DFT results

## HfTa2Nb5 (No. 123)
r²SCAN with the coupling to phonons results
electronic specific heat coefficient γ calculated with r2SCAN: 74.33 mJ/(mol K²)

## AgCuSb2S4 (No. 11)
HSE results
computed band gap E_g: 1.6 eV

## LiInO2 (No. 33)
HSE results
computed band gap E_g: 3.2 eV
measured: LiInO2 (tetragonal, I41/amd): band gap 4.0 eV (powder, UV-vis diffuse reflectance)

## Ge2Se3 (No. 164)
vdW-DF-cx results
crystal density: 5.84 g/cm3
decomposition energy ΔE_d (compound minus competing phases): -3 meV atom⁻¹
DOS(E_F): 0.40 per eV per atom

## Bi4CuSnIr7Te3Se8 (No. 146)
r²SCAN results
net spin moment: 0.0 μ_B/atom

## Mo3Re4Al (No. 229)
GGA-PBEsol results
crystal density: 14.94 g/cm3
decomposition energy ΔE_d (compound minus competing phases): 126 meV atom⁻¹
DOS(E_F): 0.48 per eV per atom

## ordered Ba0.5Sr0.5WON2 (No. 7)
r²SCANh, of the electrons alone, at long wavelengths results
birefringence: 0.388
index of refraction (n): 2.614

## Sc2MgB6 (No. 166)
r²SCAN results
ρ_ph(300 K) along the best-conducting direction (r2SCAN, SOC-corrected where applicable): 13.24 μΩ·cm

## TiGeSi (No. 15)
r²SCAN results
net spin moment: 0.0 μ_B/atom

## CuAuAl2Te4 (No. 121), (114) face
r²SCAN results
remark: perhaps lowered by a distortion
surface energy: 0.3 J m⁻²

## K4MgP14 (P-1), temperature: 300
Boltzmann equation in the hybrid HSE06 results
avg. phonon linewidth/frequency (300 K, BTE, HSE06): 9.75 %

## SrScO(BO3) (No. 62)
HSE results
computed E_g (direct): 5.94 eV

## ordered Rb0.5K0.5TaO3 (No. 160)
a fit to the RPA's screening (on r²SCAN's bands) results
screening wavenumber: 1.41 Å⁻¹

## NaN3 (No. 205)
r²SCAN, quasi-harmonic to first order results
mean linear thermal expansion coefficient at 300 K from r2SCAN: 39.8 ppm/°C
Grüneisen γ (300 K, r²SCAN): 1.42
r2SCAN thermal pressure coefficient at 300 K: 3.01 MPa/K

## InO (No. 139)
r²SCAN results
formation energy: -1.5 eV/atom

## NaAgSbAs (No. 33), temperature: 900, bands: hse06, carriers: electrons, doping: 19
strained cells' levels (r²SCAN, without spin-orbit coupling) results
conduction-band deformation potential: 1.2 eV

## BeThO3 (No. 221)
r²SCANh, of the electrons alone, at long wavelengths results
birefringence: 0.000
index of refraction (n): 2.258

## TaOF3 (No. 71)
HSE results
computed E_g (direct): 4.49 eV

## monoclinic Rb2MoO4, (100) face
r²SCAN results
surface energy: 0.2 J m⁻²

## ScHf2Ir2PtSb3 (No. 156)
r²SCAN results
bulk elastic modulus: 152 GPa

## BaPdP2O7 (No. 15)
r²SCAN+rVV10 results
bulk elastic modulus: 36 GPa

## olivine-type Ca2SiSe4
HSEsol results
ε_s: 8

## AgAuInGaTe4 (No. 82)
HSE06+D3 results
cell volume per atom: 30 A^3/atom

## Zr3SnO8 (No. 3)
a calculation of effective masses (r²SCAN on HSE06's structure, without spin-orbit coupling) results
energy separation between the highest and second-highest valence bands at the VBM k-point: 0.21 eV